Within DFT (r2SCAN), the (101) surface of beta-MoGe2 (space group I4/mmm) (15.5 Å film) is found to have a work function of 4.93 eV.

A slab model of the (110) surface of FeAl (iron monoaluminide) (~8 Å thick, outermost Al replaced by Ti) was studied in DFT (r2SCAN) (remark: doubtful), where its work function equals 4.98 eV.

Within DFT (PBEsol), Pd1 Sn1 Th1 (110) (space group F-43m) (11.9 Å slab) is found to have a work function of 3.52 eV.

Within DFT (PBEsol), P substituting for Te (site 2 of 4) in a sheet of WMoTe4 (12.5% P) (remark: doubtful) is found to have a work function of 4.70 eV.

Within DFT (PBE), O1 Te1 V1 (100) (space group Cmmm) (9.6 Å slab) is found to have a work function of 5.02 eV.

Within DFT (PBEsol), As1 Nb6 P5 (010) (space group Imm2) (15.0 Å slab) is found to have a work function of 4.68 eV.

Within r2SCAN+D3(BJ), a sheet of CuSe (space group P4/nmm) (3 layers) is found to have a work function of 5.78 eV.

Within DFT (r2SCAN), Ir3 Rh1 (010) (space group C2/m) (5.4 Å slab) is found to have a work function of 4.95 eV.

The (11-20) surface of CaAl2Si2 (space group P-3m1) (6.2 Å film) was studied in DFT (PBEsol), where its work function equals 4.22 eV.

Within DFT (PBEsol), the (0001) surface of C40 NbSi2 (space group P6422) (4.4 Å film) is found to have a work function of 4.40 eV. When NbSi2 (P6222) is measured, the work function is 4.2 eV.

Within DFT (LDA), a sheet of CuNi3I8 (space group C2/m) (1 layer) is found to have a work function of 5.35 eV.

Within DFT (PBEsol), tetragonal chromium monoboride (110) (6.1 Å slab) is found to have a work function of 5.11 eV. In the lab, CrB (Cmcm) shows a work function of 3.02 eV (extrapolated to 0 K from linear high-temperature dependence).

Within DFT (PBE), Cd1 Hf1 (110) (space group P4/nmm) (6.4 Å slab) is found to have a work function of 3.73 eV.

Within DFT (LDA), the (100) surface of FeCoNi (space group I4mm) (3.7 Å film) is found to have a work function of 4.25 eV.

face-centered cubic palladium (111) (17.9 Å slab) was studied in DFT (PBEsol), where its work function equals 5.39 eV. When it is measured, the work function is 5.55 eV ((111) face).

Ag1 W2 (001) (space group Fmmm) (6.9 Å slab) was studied in r2SCAN+rVV10, where its work function equals 5.77 eV.

Within DFT (r2SCAN), hcp hafnium (10-10) (space group P6$_3$/mmc) (11.0 Å slab) is found to have a work function of 3.91 eV. When Hf (hcp, P63/mmc) is measured, the work function is 3.9 eV (photoemission).

Within DFT (PBE), C1 Si1 Ti2 (100) (space group Pmn2$_1$) (6.0 Å slab) is found to have a work function of 3.89 eV.

Within rev-vdW-DF2, the (100) surface of YScPb (space group I4/mmm) (6.7 Å film) is found to have a work function of 3.62 eV.

Within DFT (PBEsol), a slab model of the (100) surface of SnP (tin monophosphide) (~12 Å thick, outermost Sn replaced by In) is found to have a work function of 4.56 eV.

A sheet of TiSTe (space group P3m1) (2 layers) was studied in r2SCAN+D3(BJ), where its work function equals 5.16 eV.

Within DFT (PBE), N2 Nb1 V1 (11-20) (space group P3m1) (4.7 Å slab) is found to have a work function of 3.59 eV.

Within DFT (PBEsol), fct iron platinum (110) (5.7 Å slab) is found to have a work function of 5.15 eV.

Within DFT (PBE), Br substituting for Se in a sheet of Sb2SeTe2 (under +0.75% of biaxial strain in its plane, 14.3% Br) (remark: doubtful) is found to have a work function of 4.47 eV.